{"formula": "orthorhombic Eu5Bi2P2", "sg": "Cmce", "xc": "PBE+U", "largest single-site spin moment (m_max) [μB]": 6.720}
{"formula": "monoclinic Cr2Mn5SbO12", "sg": "C2/m", "xc": "PBE+U", "largest single-site spin moment (m_max) [μB]": 4.000}
{"formula": "EuNi2Ge4", "sg": "Fddd", "xc": "PBE+U", "largest single-site spin moment (m_max) [μB]": 6.730}
{"formula": "CsMnSn3O8", "sg": "Pc", "xc": "PBE+U", "largest single-site spin moment (m_max) [μB]": 3.920}
{"formula": "zircon-type GdVO4", "xc": "PBE+U", "largest single-site spin moment (m_max) [μB]": 6.840}
{"formula": "spinel MnFe2O4", "sg": "Fd-3m", "xc": "LAK", "largest single-site spin moment (m_max) [μB]": 4.017, "measured": "ordered moment 4.6 μB (spinel, for Mn, 4.2 K, tetrahedral A-site average, about 81% Mn, rest Fe, neutron diffraction)"}
{"formula": "rhombohedral ReAg2Cl6", "sg": "R-3", "xc": "DFT (LDA)", "largest single-site spin moment (m_max) [μB]": 2.304}
{"formula": "cubic RuBiO3", "sg": "Pm-3m", "xc": "DFT-HSE06", "largest single-site spin moment (m_max) [μB]": 0.723}
{"formula": "tetragonal LiGdOS", "sg": "P4/nmm", "xc": "DFT-PBE", "largest single-site spin moment (m_max) [μB]": 6.770}
{"formula": "rhombohedral GdOF", "xc": "DFT-PBEsol", "largest single-site spin moment (m_max) [μB]": 6.784}
{"formula": "Ba2SrMn2O6", "sg": "I4/mmm", "xc": "DFT-r2SCAN", "largest single-site spin moment (m_max) [μB]": 3.690}
{"formula": "NaFeF3", "sg": "Cmcm", "case": "spins ferromagnetic", "xc": "PBE+U", "largest single-site spin moment (m_max) [μB]": 3.799, "measured": "NaFeF3 (Pnma): ordered moment 4.242 μB (for Fe, powder neutron diffraction)"}
{"formula": "tetragonal CrNbO4", "sg": "I-4m2", "case": "biaxially strained by +1% in the (110) plane, cell otherwise fixed", "xc": "r²SCAN+rVV10", "largest single-site spin moment (m_max) [μB]": 2.862}
{"formula": "trigonal EuSiN2", "sg": "P3m1", "xc": "HSEsol", "largest single-site spin moment (m_max) [μB]": 6.664}
{"formula": "trigonal Mo4Mn2InO17", "sg": "P-3m1", "xc": "PBE+U", "largest single-site spin moment (m_max) [μB]": 3.280}
{"formula": "monoclinic CdNiCl4", "sg": "C2/m", "case": "-1.2% strain applied along the [010] axis", "xc": "DFT (LDA)", "largest single-site spin moment (m_max) [μB]": 1.374, "elastic strain energy [meV per atom]": 0.647, "longitudinal stress in uniaxial tension (+) or compression (−) [GPa]": -0.891}
{"formula": "monoclinic KCrO2F", "sg": "P21/m", "xc": "PBE+U", "largest single-site spin moment (m_max) [μB]": 2.180}
{"formula": "Zr4Cr3N7", "sg": "C2/m", "xc": "DFT-HSE06", "largest single-site spin moment (m_max) [μB]": 3.327}
{"formula": "tetragonal La2NiAlO6", "sg": "P4/mmm", "xc": "DFT-r2SCAN", "remark": "doubtful", "largest single-site spin moment (m_max) [μB]": 0.500}
{"formula": "L12 Ni3Si", "case": "same cell size and shape as Ni3Ge", "xc": "DFT-r2SCAN", "largest single-site spin moment (m_max) [μB]": 0.053, "ν (Hill average)": 0.269, "longitudinal sound velocity vl (polycrystalline) [km s⁻¹]": 6.304, "transverse sound velocity vt of the polycrystalline aggregate [km s⁻¹]": 3.542, "ΘD (elastic) [K]": 526.8}
{"formula": "Cd2MnZnSe4", "sg": "Cm", "case": "on the lattice of Cd2MnZnS4", "xc": "DFT-PBE", "largest single-site spin moment (m_max) [μB]": 4.162}
{"formula": "orthorhombic CaFeGeO4", "sg": "Pnma", "xc": "DFT-r2SCAN", "largest single-site spin moment (m_max) [μB]": 3.650}
{"formula": "cubic FePbGeTaO6", "sg": "F-43m", "xc": "DFT-PBE", "largest single-site spin moment (m_max) [μB]": 4.003}
{"formula": "cubic BaV4Ag3O12", "sg": "Im-3", "xc": "PBE+U", "largest single-site spin moment (m_max) [μB]": 0.750}
{"formula": "MgMn3F8", "sg": "Immm", "xc": "DFT-r2SCAN", "largest single-site spin moment (m_max) [μB]": 4.293}
{"formula": "MnFeAl4O8", "sg": "I-4m2", "xc": "PBE+U", "largest single-site spin moment (m_max) [μB]": 4.570}
{"formula": "rhombohedral Mg2CuZnO4", "sg": "R3m", "xc": "HSE03", "largest single-site spin moment (m_max) [μB]": 0.648}
{"formula": "tetragonal Na2NiO2", "sg": "I4/mmm", "xc": "DFT-PBE", "remark": "not the ground state", "largest single-site spin moment (m_max) [μB]": 1.215}
{"formula": "cubic Cr8Fe15C6", "sg": "Fm-3m", "xc": "DFT-PBE", "largest single-site spin moment (m_max) [μB]": 1.990}
{"formula": "tetragonal ZnCdCu2F8", "sg": "I422", "xc": "r²SCANh", "largest single-site spin moment (m_max) [μB]": 0.804}
{"formula": "cubic InVO2", "sg": "Fd-3m", "xc": "DFT-r2SCAN", "largest single-site spin moment (m_max) [μB]": 2.000}
{"formula": "Fe6B2Sn5", "sg": "Amm2", "xc": "DFT-PBE", "largest single-site spin moment (m_max) [μB]": 1.410}